Relaxed structures from a DFT study of interstitial K in BN (F-43m)

They can include metastable forms and reference structures, such as a clean host or a free molecule. Learned potentials proposed many of the starting structures, and made any amorphous part.

A periodic cell (B64KN64, net moment 1 μB), relaxed in r2SCAN with forces of up to 0.40 eV/Å left:
129
Lattice="-7.2194 0 7.2194 0 7.2194 7.2194 -7.2194 7.2194 0" pbc="T T T"
B -1.831 0.014 1.835
B -7.207 5.392 1.835
N -6.38 8.063 1.775
B -5.408 7.189 2.047
B -7.252 9.034 2.048
N -2.714 2.71 2.693
N -4.513 4.509 2.693
N -6.32 6.191 2.811
N -8.25 8.122 2.81
B -1.848 1.801 3.638
B -3.605 3.618 3.576
B -0.004 3.634 3.633
B -5.421 5.375 3.637
B -7.235 7.207 3.63
B -3.589 7.218 3.633
B -5.41 9.032 3.633
N -4.496 2.725 4.466
N -6.32 4.51 4.505
N -2.711 4.51 4.495
N -8.142 6.301 4.536
N -4.511 6.307 4.52
N -9.933 8.121 4.505
N -6.322 8.12 4.522
N -8.135 9.932 4.519
B -3.55 1.824 5.349
B -5.4 3.671 5.348
B -1.807 3.606 5.405
B -7.229 5.408 5.419
B -3.617 5.414 5.404
B -0.028 5.354 5.358
B -9.034 7.214 5.42
B -5.422 7.214 5.415
B -1.869 7.194 5.357
B -7.228 9.022 5.413
B -3.614 9.023 5.422
B -5.42 10.828 5.421
N -6.266 2.825 6.214
N -11.616 8.176 6.212
N -8.129 4.505 6.322
N -4.503 4.532 6.304
N -9.94 6.315 6.32
N -6.325 6.311 6.318
N -2.735 6.298 6.306
N -8.129 8.117 6.317
N -4.518 8.117 6.316
N -9.91 9.941 6.305
N -6.323 9.924 6.317
N -8.145 11.709 6.307
B -5.041 2.181 6.898
B -0.36 6.862 6.945
K -6.303 0.921 7.191
B -7.206 3.615 7.219
B -3.583 3.64 7.216
B -9.035 5.409 7.222
B -5.417 5.418 7.218
B -1.848 5.376 7.222
B -10.825 7.238 7.22
B -7.227 7.215 7.218
B -3.622 7.213 7.218
B -9.023 9.024 7.216
B -5.42 9.021 7.217
B -1.817 9.001 7.222
B -7.229 10.819 7.216
B -3.615 10.827 7.221
B -5.443 12.626 7.223
N -8.09 2.664 8.11
N -9.935 4.509 8.117
N -6.319 4.511 8.118
N -8.128 6.312 8.116
N -4.519 6.314 8.12
N -11.776 6.354 8.109
N -9.929 8.125 8.12
N -6.323 8.118 8.118
N -2.718 8.114 8.119
N -8.13 9.923 8.12
N -4.519 9.924 8.115
N -11.709 9.953 8.136
N -9.936 11.726 8.126
N -6.329 11.722 8.118
N -8.169 13.492 8.14
B -9.018 3.593 9.011
B -5.44 3.619 9.049
B -10.85 5.426 9.011
B -7.229 5.408 9.019
B -3.621 5.412 9.032
B -9.033 7.213 9.018
B -5.421 7.215 9.02
B -10.824 9.001 9.049
B -7.227 9.021 9.018
B -3.613 9.025 9.017
B -9.03 10.822 9.032
B -5.417 10.828 9.018
N -8.132 4.507 9.912
N -9.935 6.311 9.911
N -6.325 6.31 9.917
N -8.131 8.118 9.917
N -4.516 8.12 9.916
N -9.929 9.928 9.928
N -6.324 9.926 9.916
N -11.733 11.732 9.929
N -8.135 11.72 9.931
N -9.942 13.524 9.931
N -11.643 8.12 10.016
N -13.541 10.019 10.016
B -9.041 5.402 10.798
B -5.425 5.404 10.822
B -7.237 7.205 10.805
B -3.612 7.217 10.821
B -9.04 9.017 10.822
B -5.409 9.034 10.803
B -10.836 10.824 10.841
B -7.225 10.831 10.823
B -9.033 12.627 10.842
N -8.146 6.295 11.69
N -9.936 8.115 11.727
N -6.324 8.12 11.7
N -8.135 9.925 11.716
N -13.546 11.727 11.726
N -9.935 11.726 11.739
N -11.736 13.527 11.718
N -11.728 9.934 11.756
B -5.408 7.207 12.558
B -7.235 9.035 12.559
B -9.031 10.826 12.642
B -10.836 12.628 12.643
N -8.232 8.063 13.448
N -13.598 13.428 13.448
N -9.926 9.922 13.54
N -11.742 11.735 13.542

A periodic cell (B64KN64, charge -1), relaxed in r2SCAN with forces of up to 0.30 eV/Å left:
129
Lattice="-7.2194 0 7.2194 0 7.2194 7.2194 -7.2194 7.2194 0" pbc="T T T"
B -7.228 7.205 0.029
B -7.22 5.402 1.823
B -9.03 7.212 1.824
B -5.421 7.224 1.824
B -7.209 9.01 1.824
N -2.597 2.65 2.467
B -3.145 4.068 2.534
N -4.564 4.617 2.466
N -6.314 6.309 2.724
N -8.122 8.118 2.726
B -2.126 5.083 3.332
B -3.62 0.005 3.626
B -1.802 1.828 3.6
B -7.207 3.593 3.627
B -9.023 5.409 3.623
B -5.386 5.412 3.6
B -7.217 7.214 3.625
B -5.411 9.02 3.618
K -3.767 3.451 4.075
N -6.287 4.475 4.521
N -8.118 6.314 4.52
N -4.479 6.299 4.509
N -9.956 8.143 4.521
N -6.316 8.117 4.517
N -8.132 9.952 4.509
N -2.425 4.784 4.755
N -4.916 2.296 4.936
B -9.018 3.599 5.421
B -10.831 5.415 5.421
B -7.2 5.406 5.418
B -9.026 7.232 5.419
B -5.4 7.205 5.415
B -1.765 7.19 5.425
B -7.228 9.031 5.415
B -3.602 9.006 5.414
B -5.425 10.829 5.415
B -5.512 3.501 5.547
B -3.506 5.461 5.461
B -10.93 8.921 5.545
B -8.969 10.926 5.462
N -8.113 4.51 6.319
N -4.507 4.484 6.335
N -9.921 6.32 6.321
N -6.304 6.309 6.316
N -8.124 8.127 6.317
N -4.511 8.111 6.316
N -9.948 9.925 6.334
N -6.323 9.921 6.316
N -6.406 2.689 6.43
N -2.703 6.355 6.396
N -11.743 8.027 6.428
N -8.076 11.73 6.396
B -7.225 3.604 7.25
B -8.998 5.432 7.203
B -5.4 5.401 7.227
B -10.829 7.209 7.248
B -7.213 7.218 7.224
B -3.604 7.213 7.241
B -9.032 9.033 7.226
B -5.424 9.01 7.207
B -1.801 8.999 7.221
B -10.83 10.82 7.238
B -7.219 10.829 7.242
B -5.432 12.634 7.221
B -12.657 8.994 7.282
B -9.015 12.636 7.256
N -8.08 2.678 8.085
N -9.924 4.51 8.063
N -6.304 4.512 8.129
N -8.112 6.321 8.123
N -4.513 6.313 8.14
N -11.753 6.353 8.086
N -9.919 8.126 8.127
N -6.315 8.117 8.126
N -2.715 8.096 8.117
N -11.736 9.916 8.147
N -8.118 9.919 8.14
N -4.522 9.909 8.091
N -9.926 11.726 8.148
N -6.336 11.719 8.116
N -13.548 8.104 8.166
N -8.12 13.532 8.162
B -8.857 3.564 8.94
B -10.87 5.576 8.942
B -7.191 5.422 9.037
B -9.01 7.242 9.038
B -5.419 7.217 9.048
B -10.825 9.021 9.039
B -7.214 9.014 9.048
B -3.605 8.991 8.977
B -12.63 10.825 9.04
B -9.023 10.82 9.041
B -5.442 10.827 8.975
B -10.831 12.628 9.042
N -8.05 4.485 9.873
N -6.312 6.313 9.938
N -9.946 6.382 9.873
N -11.731 8.121 9.939
N -8.117 8.12 9.939
N -13.532 9.919 9.94
N -9.925 9.921 9.942
N -11.731 11.727 9.943
N -8.118 11.722 9.946
N -9.929 13.533 9.946
N -4.511 8.131 9.953
N -6.3 9.921 9.954
B -7.21 3.627 10.835
B -10.805 7.22 10.833
B -9.018 9.008 10.844
B -10.828 10.823 10.841
B -12.643 12.634 10.845
B -7.262 7.169 10.883
B -5.495 8.936 10.932
N -6.392 8.04 11.748
N -9.917 8.113 11.741
N -11.73 9.921 11.739
N -8.118 9.915 11.749
N -13.537 11.733 11.743
N -9.924 11.727 11.743
N -11.735 13.533 11.749
N -8.045 6.387 11.822
B -7.24 5.448 12.645
B -7.248 8.986 12.675
B -12.665 14.403 12.675
N -9.924 9.913 13.536
N -11.739 11.73 13.535
N -8.133 8.114 13.577
N -13.537 13.52 13.577
B -10.837 10.816 14.405

A periodic cell (B64KN64, charge -2, net moment 1 μB), relaxed in r2SCAN with forces of up to 0.41 eV/Å left:
129
Lattice="-7.2194 0 7.2194 0 7.2194 7.2194 -7.2194 7.2194 0" pbc="T T T"
B -5.431 5.436 0.016
B -0.019 0.051 0.054
B -3.6 1.839 1.805
B -5.414 3.635 1.81
B -7.226 5.446 1.829
B -9.017 7.229 1.833
N -2.708 2.73 2.71
N -4.51 4.533 2.714
N -6.306 6.34 2.719
N -8.134 8.127 2.708
B -7.275 10.587 3.528
B -3.575 0.036 3.592
B -5.405 1.837 3.61
B -1.832 1.787 3.616
B -7.22 3.633 3.614
B -3.603 3.634 3.619
B -9.008 5.433 3.612
B -5.412 5.447 3.617
B -1.81 5.435 3.637
B -7.205 7.252 3.617
B -5.572 9.32 3.78
N -4.506 2.727 4.518
N -6.312 4.531 4.518
N -2.709 4.531 4.525
N -8.115 6.336 4.519
N -4.515 6.338 4.51
N -9.927 8.131 4.514
N -6.336 8.14 4.541
N -8.216 9.849 4.509
B -5.404 0.062 5.446
B -7.23 1.841 5.436
B -9.017 3.631 5.427
B -5.406 3.631 5.427
B -10.825 5.425 5.405
B -7.214 5.439 5.418
B -3.623 5.444 5.432
B -9.027 7.226 5.423
B -5.41 7.251 5.412
B -1.848 7.268 5.444
B -10.818 9.041 5.426
B -7.243 9.001 5.449
B -9.021 10.813 5.416
B -5.323 10.587 5.479
B -0.493 5.856 5.918
N -6.312 2.732 6.321
N -8.115 4.535 6.32
N -4.512 4.525 6.32
N -9.928 6.319 6.322
N -6.315 6.335 6.319
N -2.786 6.374 6.308
N -11.722 8.143 6.323
N -8.138 8.111 6.341
N -4.503 8.128 6.338
N -9.927 9.927 6.325
N -8.089 11.633 6.292
N -6.303 9.85 6.421
B -1.607 5.666 7.034
B -9.028 1.845 7.235
B -10.831 3.625 7.222
B -7.22 3.63 7.224
B -9.021 5.428 7.228
B -5.405 5.434 7.214
B -10.825 7.226 7.23
B -7.216 7.226 7.233
B -3.626 7.228 7.223
B -12.627 9.042 7.235
B -9.027 9.03 7.235
B -10.806 10.849 7.246
B -7.21 10.814 7.228
B -5.411 9.006 7.259
N -8.142 2.729 8.108
N -9.923 4.528 8.127
N -6.312 4.535 8.113
N -11.725 6.319 8.119
N -8.117 6.32 8.133
N -4.503 6.329 8.097
N -13.525 8.138 8.111
N -9.917 8.123 8.12
N -6.31 8.13 8.131
N -2.709 8.142 8.133
N -11.729 9.929 8.115
N -8.121 9.929 8.133
N -4.507 9.95 8.131
N -9.942 11.71 8.142
N -6.322 11.751 8.131
N -8.104 13.596 8.209
B -7.241 1.767 8.947
B -9.015 3.626 9.038
B -5.438 3.586 9.003
B -10.824 5.434 9.031
B -7.196 5.424 9.03
B -9.025 7.227 9.03
B -12.609 7.258 9.046
B -5.386 7.254 9.002
B -10.838 9.017 9.044
B -7.22 9.041 9.024
B -9.042 10.851 9.011
B -10.79 12.618 8.998
N -13.62 9.845 9.71
N -9.914 6.319 9.929
N -6.299 6.4 9.857
N -11.686 8.105 9.891
N -8.119 8.142 9.927
N -4.497 8.178 9.92
N -9.91 9.929 9.934
N -6.316 9.947 9.93
N -11.711 11.692 9.915
N -8.117 11.744 9.934
N -9.892 13.549 9.927
N -8.089 4.521 9.968
B -4.974 5.8 10.4
B -10.84 7.257 10.816
B -7.239 7.281 10.83
B -9.028 9.043 10.834
B -10.795 10.807 10.865
N -13.319 10.596 11.524
N -9.907 8.136 11.73
N -6.316 8.149 11.74
N -8.117 9.951 11.736
N -9.909 11.756 11.738
N -11.653 13.621 11.722
N -8.218 6.417 11.751
N -11.504 9.846 11.828
K -13.572 12.497 11.779
B -10.739 8.987 12.666
N -11.765 11.741 13.513
N -8.134 8.196 13.558
N -9.902 9.949 13.566
N -13.549 13.639 13.643

A periodic cell (B64KN64, charge -2, net moment 1 μB), relaxed in r2SCAN with forces of up to 0.39 eV/Å left:
129
Lattice="-7.2194 0 7.2194 0 7.2194 7.2194 -7.2194 7.2194 0" pbc="T T T"
K -7.058 7.044 0.05
N -2.665 2.679 2.678
N -4.489 4.494 2.698
N -6.303 6.311 2.7
N -8.093 8.113 2.719
B -5.4 1.785 3.63
B -7.204 3.593 3.623
B -3.575 3.588 3.596
B -9.014 5.393 3.625
B -5.397 5.404 3.601
B -10.798 7.198 3.612
B -7.203 7.207 3.6
B -8.988 9.003 3.602
N -4.479 2.691 4.51
N -6.288 4.498 4.512
N -2.675 4.49 4.509
N -8.101 6.3 4.514
N -4.49 6.292 4.511
N -9.896 8.109 4.512
N -6.299 8.102 4.51
N -8.097 9.91 4.513
B -7.236 1.845 5.407
B -9.014 3.59 5.429
B -5.376 3.6 5.418
B -10.786 5.387 5.411
B -7.199 5.398 5.412
B -3.58 5.39 5.418
B -9 7.203 5.415
B -5.41 7.196 5.405
B -1.797 7.229 5.437
B -10.799 9.001 5.42
B -7.197 9.008 5.412
B -3.631 9.009 5.387
B -8.987 10.815 5.423
N -6.267 2.72 6.328
N -8.088 4.498 6.326
N -4.48 4.497 6.314
N -9.893 6.298 6.32
N -6.3 6.296 6.316
N -2.7 6.281 6.331
N -11.696 8.1 6.326
N -8.095 8.103 6.32
N -4.537 8.086 6.303
N -9.895 9.908 6.317
N -6.298 9.907 6.317
N -8.086 11.72 6.326
B -2.266 8.826 7.023
B -7.099 3.681 7.246
B -8.993 5.392 7.224
B -5.381 5.401 7.23
B -3.67 7.14 7.226
B -10.805 7.201 7.224
B -7.196 7.199 7.225
B -8.999 9.007 7.225
B -5.406 9.002 7.218
B -10.796 10.813 7.233
B -7.198 10.822 7.222
B -12.553 9.047 7.286
B -9.043 12.582 7.288
B -8.167 1.717 7.578
N -9.886 4.484 8.118
N -6.233 4.549 8.14
N -11.699 6.301 8.112
N -8.092 6.301 8.13
N -4.527 6.266 8.132
N -2.882 7.991 8.126
N -9.894 8.105 8.13
N -6.299 8.101 8.13
N -8.098 9.905 8.128
N -4.505 9.91 8.123
N -11.644 9.959 8.131
N -9.944 11.663 8.131
N -6.307 11.724 8.11
N -7.844 2.911 8.255
N -13.223 8.37 8.377
N -8.385 13.275 8.381
B -8.95 3.619 9.03
B -10.8 5.395 9.018
B -7.178 5.412 9.046
B -8.997 7.202 9.036
B -5.4 7.196 9.042
B -10.787 9.014 9.047
B -7.198 9.008 9.036
B -3.624 8.985 9.022
B -9.007 10.8 9.043
B -5.406 10.82 9.016
B -10.814 12.605 9.044
B -9.055 14.382 9.039
B -12.556 7.263 9.064
B -14.287 9.058 9.094
B -12.572 10.828 9.054
B -7.276 12.59 9.066
N -9.893 6.294 9.931
N -8.097 8.105 9.939
N -4.51 8.108 9.946
N -9.893 9.904 9.944
N -6.296 9.91 9.935
N -11.689 11.715 9.944
N -8.084 4.522 9.955
N -6.291 6.307 9.951
N -11.645 8.098 9.986
N -13.46 9.952 10.013
N -8.102 11.668 9.98
N -9.951 13.521 9.978
B -8.984 5.407 10.849
B -10.788 7.2 10.846
B -9.002 9.006 10.844
B -14.39 10.805 10.838
B -10.799 10.806 10.842
B -12.588 12.608 10.834
B -7.195 7.208 10.863
B -12.59 9.015 10.85
N -9.92 8.094 11.72
N -11.716 9.901 11.723
N -8.097 9.944 11.718
N -13.505 11.657 11.685
N -9.896 11.709 11.741
N -11.641 13.524 11.683
N -8.085 6.303 11.754
N -6.301 8.106 11.76
B -12.6 10.796 12.626
B -14.338 12.57 12.592
B -12.557 14.356 12.599
N -13.199 13.218 13.218
N -8.308 8.339 13.381
N -10.032 9.951 13.477
N -11.654 11.662 13.54
B -10.81 10.805 14.431
B -12.552 12.566 14.359

A periodic cell (B64KN64, net moment 1 μB), relaxed in r2SCAN with forces of up to 0.16 eV/Å left:
129
Lattice="-7.2194 0 7.2194 0 7.2194 7.2194 -7.2194 7.2194 0" pbc="T T T"
B -7.224 7.209 0.037
B -7.219 5.401 1.831
B -9.031 7.213 1.831
B -5.427 7.228 1.83
B -7.205 9.005 1.83
B -3.149 4.063 2.442
N -2.63 2.645 2.507
N -4.568 4.583 2.506
N -6.312 6.307 2.732
N -8.126 8.12 2.732
B -2.129 5.083 3.27
B -1.811 1.823 3.61
B -9.027 5.406 3.627
B -5.39 5.402 3.61
B -7.219 7.213 3.63
B -5.411 9.021 3.622
K -3.646 3.569 4.259
N -6.298 4.471 4.519
N -8.121 6.311 4.523
N -4.471 6.301 4.511
N -9.961 8.134 4.518
N -6.316 8.116 4.519
N -8.13 9.961 4.512
N -2.314 4.898 4.736
N -4.904 2.308 4.823
B -7.208 5.404 5.42
B -9.028 7.224 5.42
B -5.405 7.206 5.418
B -7.227 9.027 5.418
B -3.607 9.006 5.418
B -5.426 10.826 5.418
B -5.526 3.506 5.51
B -3.492 5.523 5.474
B -10.926 8.905 5.51
B -8.909 10.939 5.475
N -8.122 4.505 6.326
N -4.494 4.49 6.321
N -9.927 6.311 6.326
N -6.309 6.305 6.314
N -8.127 8.123 6.315
N -4.515 8.107 6.319
N -9.942 9.938 6.32
N -6.325 9.917 6.319
N -6.388 2.681 6.407
N -2.691 6.371 6.409
N -11.751 8.044 6.407
N -8.06 11.742 6.409
B -7.221 3.599 7.24
B -9.006 5.426 7.216
B -5.399 5.4 7.219
B -10.834 7.212 7.241
B -7.217 7.215 7.221
B -9.032 9.034 7.218
B -5.43 9.003 7.209
B -1.805 9 7.226
B -10.826 10.825 7.238
B -3.634 10.798 7.188
B -5.432 12.627 7.225
B -3.609 7.221 7.251
B -12.652 8.999 7.276
B -7.211 10.823 7.251
B -9.008 12.643 7.275
N -8.079 2.668 8.088
N -9.952 4.48 8.097
N -6.302 4.505 8.117
N -8.119 6.313 8.12
N -4.515 6.307 8.133
N -11.764 6.353 8.089
N -9.926 8.13 8.117
N -6.322 8.11 8.125
N -2.715 8.099 8.125
N -11.734 9.918 8.139
N -8.125 9.917 8.133
N -4.532 9.9 8.097
N -9.924 11.728 8.148
N -6.333 11.718 8.124
N -13.545 8.107 8.165
N -8.116 13.535 8.169
B -8.842 3.528 8.961
B -7.19 5.414 9.022
B -10.904 5.59 8.961
B -9.018 7.241 9.023
B -5.426 7.201 9.037
B -10.826 9.023 9.036
B -7.231 9.007 9.037
B -3.616 8.981 8.983
B -12.628 10.825 9.037
B -9.025 10.818 9.043
B -5.452 10.816 8.983
B -10.834 12.627 9.043
N -8.051 4.477 9.865
N -6.324 6.304 9.935
N -9.955 6.381 9.865
N -11.732 8.122 9.939
N -8.128 8.109 9.935
N -4.523 8.112 9.935
N -13.529 9.919 9.939
N -9.928 9.92 9.941
N -6.32 9.909 9.936
N -11.732 11.723 9.942
N -8.122 11.721 9.946
N -9.93 13.53 9.946
B -10.807 7.231 10.835
B -3.627 7.213 10.839
B -9.023 9.009 10.842
B -14.421 10.844 10.835
B -10.831 10.82 10.844
B -7.219 10.805 10.839
B -12.642 12.629 10.842
B -7.272 7.16 10.864
B -5.499 8.933 10.869
N -6.395 8.037 11.749
N -9.915 8.113 11.746
N -11.734 9.918 11.743
N -8.122 9.911 11.748
N -13.539 11.736 11.746
N -9.928 11.723 11.745
N -11.74 13.529 11.748
N -8.037 6.395 11.857
B -9.025 10.816 12.642
B -10.835 12.627 12.643
B -8.983 7.219 12.669
B -7.25 8.985 12.668
B -14.432 12.669 12.669
B -12.666 14.401 12.668
N -9.928 9.909 13.54
N -11.742 11.723 13.54
N -8.129 8.122 13.584
N -13.53 13.524 13.584

A periodic cell (B64KN64, charge -2, net moment 1 μB), relaxed in r2SCAN with forces of up to 0.22 eV/Å left:
129
Lattice="-7.2194 0 7.2194 0 7.2194 7.2194 -7.2194 7.2194 0" pbc="T T T"
B -1.799 1.811 0.026
B -3.614 3.624 0.025
B -7.207 7.216 0.025
B -5.45 5.379 0.094
B -5.429 3.601 1.846
B -7.229 5.401 1.846
B -3.678 5.378 1.876
B -5.451 7.152 1.876
N -2.705 2.768 2.66
N -8.061 8.124 2.66
N -4.519 4.458 2.791
N -6.371 6.311 2.791
B -1.751 1.858 3.442
B -5.423 1.806 3.635
B -7.22 3.61 3.646
B -3.617 3.6 3.646
B -9.024 5.407 3.635
B -1.814 5.418 3.64
B -7.23 7.212 3.647
B -3.613 7.216 3.636
B -5.411 9.016 3.64
B -7.22 10.83 3.644
B -5.43 5.4 3.654
N -9.914 8.139 3.9
N -4.521 2.744 4.522
N -6.321 4.508 4.547
N -2.711 4.507 4.545
N -8.085 6.308 4.522
N -4.518 6.312 4.546
N -6.321 8.118 4.544
N -8.145 9.903 4.53
B -9.986 8.06 5.184
B -5.459 0.078 5.432
B -7.226 1.82 5.443
B -9.01 3.603 5.443
B -5.435 3.622 5.444
B -10.75 5.37 5.432
B -7.207 5.394 5.444
B -3.616 5.409 5.446
B -5.42 7.214 5.446
B -1.803 7.218 5.444
B -3.611 9.027 5.444
B -7.229 9 5.455
B -9.048 10.819 5.455
B -5.412 10.833 5.454
B -7.216 12.637 5.454
B -3.805 1.933 5.616
B -8.895 7.024 5.616
N -9.658 5.953 6.182
N -12.095 8.389 6.184
N -2.709 6.313 6.345
N -4.516 8.121 6.344
N -6.326 9.924 6.337
N -8.125 11.723 6.338
N -6.375 2.768 6.362
N -8.061 4.453 6.362
N -4.518 4.517 6.352
N -6.312 6.311 6.351
N -8.063 8.104 6.422
N -9.944 9.985 6.421
B -5.42 5.41 7.25
B -3.614 7.215 7.244
B -5.426 9.027 7.243
B -9.022 12.623 7.244
B -5.504 1.846 7.251
B -7.215 3.615 7.25
B -8.982 5.325 7.25
K -10.842 7.203 7.255
B -7.203 7.213 7.287
B -8.988 9.06 7.346
B -10.836 10.845 7.287
B -7.224 10.824 7.26
N -8.116 2.714 8.146
N -4.519 6.31 8.138
N -2.709 8.121 8.136
N -4.525 9.932 8.132
N -8.117 13.524 8.133
N -9.937 4.508 8.154
N -6.313 4.515 8.166
N -8.113 6.313 8.172
N -13.541 8.111 8.154
N -6.316 8.122 8.156
N -11.736 9.935 8.172
N -8.075 9.974 8.168
N -9.926 11.733 8.155
N -6.367 11.681 8.152
N -12.001 6.048 8.419
N -9.678 8.372 8.415
B -9.035 3.638 9.027
B -5.44 7.221 9.031
B -14.411 9.014 9.025
B -3.625 9.043 9.017
B -10.828 12.609 9.032
B -9.006 14.424 9.017
B -7.218 5.419 9.067
B -8.995 7.274 9.096
B -7.211 9.033 9.073
B -10.775 9.054 9.096
B -12.629 10.83 9.068
B -9.016 10.838 9.074
N -4.57 8.124 9.879
N -9.925 13.48 9.879
N -8.123 4.515 9.959
N -9.939 6.32 9.961
N -6.312 6.316 9.962
N -11.729 8.109 9.961
N -8.079 8.121 10.008
N -13.535 9.925 9.959
N -6.318 9.927 9.963
N -9.928 9.97 10.007
N -11.732 11.736 9.962
N -8.122 11.731 9.964
B -3.651 7.18 10.669
B -7.219 7.227 10.863
B -9.017 9.032 10.873
B -10.821 10.829 10.864
B -12.618 12.65 10.87
N -6.361 8.124 11.716
N -9.925 11.688 11.716
N -8.123 6.313 11.764
N -9.927 8.122 11.767
N -11.735 9.925 11.764
N -8.121 9.927 11.764
N -13.532 11.738 11.766
N -11.689 13.58 11.76
N -8.123 8.123 13.562
N -9.925 9.927 13.564
N -11.73 11.733 13.568
N -13.535 13.538 13.568

A periodic cell (B64KN64, charge +1), relaxed in r2SCAN with forces of up to 0.32 eV/Å left:
129
Lattice="-7.2194 0 7.2194 0 7.2194 7.2194 -7.2194 7.2194 0" pbc="T T T"
B -7.22 7.212 0.049
B -7.215 5.398 1.843
B -9.034 7.216 1.843
B -5.426 7.227 1.824
B -7.206 9.005 1.824
N -2.657 2.646 2.549
B -3.177 4.036 2.502
N -4.567 4.555 2.547
N -6.307 6.308 2.734
N -8.125 8.124 2.735
B -2.111 5.101 3.15
B -1.821 1.816 3.614
B -9.03 5.402 3.627
B -5.397 5.392 3.614
B -7.22 7.211 3.631
B -5.412 9.021 3.617
K -3.468 3.745 4.424
N -6.305 4.476 4.514
N -8.124 6.308 4.521
N -4.468 6.312 4.509
N -9.956 8.127 4.513
N -6.315 8.117 4.517
N -8.119 9.964 4.509
N -2.028 5.185 4.612
N -4.835 2.377 4.69
B -5.512 3.496 5.446
B -7.213 5.401 5.414
B -9.031 7.219 5.415
B -5.416 7.215 5.423
B -10.936 8.919 5.445
B -7.217 9.016 5.424
B -3.62 9.008 5.426
B -5.424 10.813 5.426
B -3.519 5.627 5.507
B -1.811 7.262 5.529
B -8.806 10.912 5.508
B -7.17 12.621 5.529
N -8.124 4.497 6.318
N -4.472 4.526 6.323
N -9.935 6.307 6.318
N -6.309 6.305 6.308
N -8.128 8.122 6.308
N -4.522 8.108 6.332
N -6.325 9.91 6.331
N -9.906 9.96 6.323
N -6.367 2.677 6.37
N -2.703 6.393 6.448
N -11.755 8.064 6.37
N -8.038 11.729 6.448
B -7.213 3.592 7.217
B -9.011 5.42 7.2
B -5.4 5.408 7.218
B -10.841 7.219 7.217
B -7.222 7.209 7.21
B -9.025 9.032 7.218
B -5.436 8.997 7.224
B -1.815 9.004 7.236
B -10.813 10.839 7.237
B -3.641 10.791 7.194
B -5.428 12.618 7.235
B -3.633 7.234 7.289
B -12.645 9.006 7.251
B -7.197 10.799 7.29
B -9.008 12.642 7.313
N -8.083 2.662 8.078
N -9.96 4.472 8.093
N -6.295 4.5 8.097
N -11.77 6.349 8.078
N -8.123 6.309 8.1
N -9.932 8.136 8.097
N -6.335 8.097 8.128
N -2.723 8.107 8.144
N -11.728 9.923 8.123
N -4.538 9.894 8.11
N -6.325 11.71 8.144
N -4.531 6.306 8.15
N -13.541 8.111 8.156
N -8.126 9.901 8.15
N -9.923 11.729 8.159
N -8.113 13.538 8.179
B -8.867 3.518 8.938
B -10.914 5.565 8.937
B -7.192 5.401 8.986
B -9.031 7.24 8.986
B -5.442 7.196 9.044
B -10.828 9.026 9.024
B -7.236 8.99 9.044
B -3.635 8.977 9.006
B -12.626 10.824 9.025
B -5.455 10.797 9.006
B -9.025 10.813 9.054
B -10.839 12.627 9.054
N -8.05 4.465 9.812
N -9.967 6.383 9.812
N -6.354 6.28 9.941
N -11.73 8.123 9.932
N -8.152 8.078 9.941
N -4.542 8.09 9.934
N -13.529 9.921 9.932
N -9.931 9.911 9.943
N -6.342 9.89 9.934
N -11.74 11.72 9.943
N -9.935 13.529 9.95
N -8.123 11.716 9.95
B -7.201 3.621 10.817
B -7.305 7.127 10.839
B -10.81 7.231 10.818
B -3.634 7.207 10.838
B -9.031 9.004 10.847
B -10.835 10.817 10.843
B -7.225 10.798 10.838
B -12.648 12.621 10.847
B -5.506 8.926 10.851
N -11.737 9.914 11.743
N -8.129 9.902 11.747
N -9.933 11.718 11.744
N -11.749 13.522 11.747
N -6.442 7.989 11.753
N -9.92 8.103 11.757
N -13.549 11.731 11.757
N -8.182 6.25 11.963
B -9.031 10.812 12.64
B -10.84 12.62 12.64
B -7.253 8.981 12.659
B -12.671 14.398 12.659
N -9.935 9.904 13.543
N -11.747 11.716 13.542
N -8.132 8.123 13.59
N -13.53 13.52 13.59
